DFT results

Crystal	Symmetry	System	Theory	Remark	Result	experiment
GaInN6Sc4	Cm, no. 8	-	GGA-PBEsol	-	me* 0.25 m0	-
Al2PSb	P-4m2	neutral P vacancy, 32-atom cell	GGA-PBEsol	-	average outward displacement of the defect's nearest neighbors -0.272 Å; greatest distance moved by any host atom 0.514 Å	-
NiPt	-	(110) film, approx. thickness: 12 Å, orientation: {100} (parent cubic basis), substitution: Si for outermost Pt	GGA-PBEsol	-	near-Fermi-level density of states (DOS, window half-width ≈ 0.2 eV) 1.189 states/eV per atom; spin polarization near the Fermi level -36.71 %; maximum site-projected spin moment 0.538 μ_B	-
ScAl7N8	Cm	Hg substituting for Al (site 3 of 5), 7.14% Hg	r²SCAN+rVV10	-	M_tot per cell 1 μ_B; maximum site-projected spin moment 0.209 μ_B	-
Cu2Sb-type manganese aluminum germanide(100) surface	P4/nmm, no. 129	d_slab = 9.6 Å	LDA	doubtful: it includes the strain energy of another functional's geometry	specific surface energy 1.7 J/m²	-
Si4C3Sn	Pm	-	PET-MAD-S 1.6 (machine-learned potential)	-	formation energy 0.6 eV atom⁻¹	-
BiInSnTe4	R3m, no. 160	-	rev-vdW-DF2	-	cell volume per atom 33 Å^3/atom	-
MgZnSi2As4	I-4	Ga substituting for Si (site 1 of 2), 25% Ga	mBJ	-	theoretical largest gap near EF 1.732 eV; theoretical highest occupied to lowest unoccupied eigenvalue gap 0.000 eV	-
Bi4InSbTe9	P1	neutral Bi vacancy (site 4 of 4), 30-atom cell, from the pure elements	r²SCAN+D3(BJ)	doubtful: it includes the strain energy of another functional's geometry	E_f 2.0 eV	-
C2HfNb(110) surface	P4/mmm, no. 123	d_slab = 4.5 Å	LDA	-	near-Fermi-level density of states (DOS, window half-width ≈ 0.2 eV) 0.333 states/eV per atom	-
CNNbTi(110) surface	P4/mmm, no. 123	d_slab = 8.7 Å	PET-OMat-S (machine-learned potential)	-	specific surface energy 1.0 J/m²	-
WAlN2	P3m1	(11-20) surface, 8.9 Å film	r²SCAN	doubtful: it includes the strain energy of another functional's geometry	specific surface energy 1.3 J/m²	-
phosphorus triiodide	R-3, no. 148	-	LDA	-	elastic modulus C33 47.55 GPa; elastic modulus C44 14.46 GPa; VRH Poisson's ratio 0.261	-
CoRh(10-10) surface	R-3m, no. 166	d_slab = 6.0 Å	GGA-PBEsol	-	near-Fermi-level density of states (DOS, window half-width ≈ 0.2 eV) 1.683 states/eV per atom; spin polarization near the Fermi level -22.95 %; maximum site-projected spin moment 1.915 μ_B	-
Al4GaN6Y	Cm, no. 8	-	PBE0@PBE	-	theoretical largest gap near EF 4.726 eV; theoretical highest occupied to lowest unoccupied eigenvalue gap 4.726 eV	-
rutile (titanium dioxide)	-	phosphorus dopant on an oxygen site (P_O), site fraction 1/16	MACE-MPA-0 (machine-learned potential)	-	substitution energy 7.0 eV	-
cubic barium fluoride	Fm-3m, no. 225	yttrium dopant on a barium site (Y_Ba), site fraction 1/8	PET-OMat-S (machine-learned potential)	-	substitution energy 1.3 eV	-
PbSi2Ge3	P3m1	-	PET-OMat-S (machine-learned potential)	-	elastic modulus C44 27.09 GPa	-
Ge3Si2Sn	P3m1, no. 156	indium dopant on a silicon site (In_Si) (site 2 of 2), site fraction 1/8	GGA-PBE	-	substitution energy 0.3 eV	-
cubic tin telluride(001) surface	-	d_slab = 15.7 Å	WC	doubtful: it includes the strain energy of another functional's geometry	specific surface energy 0.3 J/m²	-
AsIn5NP3(010) surface	Imm2, no. 44	d_slab = 6.1 Å	r²SCAN	-	specific surface energy 0.8 J/m²	-
B20 cobalt monosilicide(001) surface	P2_13, no. 198	d_slab = 4.4 Å	GGA-PBE	-	E_vac − EF 4.6 eV	CoSi (P213): work function 4.87 eV (polycrystal)
Th2Al	I4/mcm	(101) surface, 9.0 Å film	r²SCAN	-	average distance from each atom to its closest neighbor 3.060 Å; distance between the top and bottom atomic planes of the slab 7.375 Å; shortest interatomic distance d_min 2.845 Å	-
BaO6SnSrTi	Pmm2, no. 25	-	LAK	doubtful: it includes the strain energy of another functional's geometry	formation energy -3.0 eV atom⁻¹	-
rock-salt tin selenide(110) surface	Fm-3m, no. 225	d_slab = 8.4 Å	HSE06	-	conduction band minimum below the vacuum level 3.6 eV	SnSe (orthorhombic (GeS-type, Pnma)): electron affinity 4.03 eV ((100) face, photoemission plus optical absorption)
Au3K2(100) surface	Immm, no. 71	d_slab = 9.7 Å	optB86b-vdW	doubtful	near-Fermi-level density of states (DOS, window half-width ≈ 0.2 eV) 0.188 states/eV per atom	-
In3Ga2As3Sb2	Cm	neutral Sb vacancy (next to 4 In), 30-atom cell	WC	doubtful: the moment doesn't fit the electron count, so bands are partly filled on this k-mesh	M_tot per cell 0.567 μ_B; maximum site-projected spin moment 0.036 μ_B	-
lithium nitride hydride(110) surface	I4_1/a, no. 88	d_slab = 8.5 Å	r²SCAN	-	distance between the top and bottom atomic planes of the slab 7.229 Å; shortest interatomic distance d_min 1.855 Å	-
AuInNiSn	P3m1, no. 156	-	GGA-PBEsol	-	formation energy -0.2 eV atom⁻¹	-
orthorhombic dinickel silicide(010) surface	-	d_slab = 3.7 Å	GGA-PBEsol	-	average distance from each atom to its closest neighbor 2.336 Å; distance between the top and bottom atomic planes of the slab 2.307 Å; shortest interatomic distance d_min 2.288 Å	-
alpha-Ta2C	P-3m1	P substituting for C, 1 in 9	rSCAN	-	near-Fermi-level density of states (DOS, window half-width ≈ 0.4 eV) 0.286 states/eV per atom	-
GeO8Sn3	I-42m, no. 121	-	PBE0@PBE	-	theoretical band-gap energy 3.2 eV	-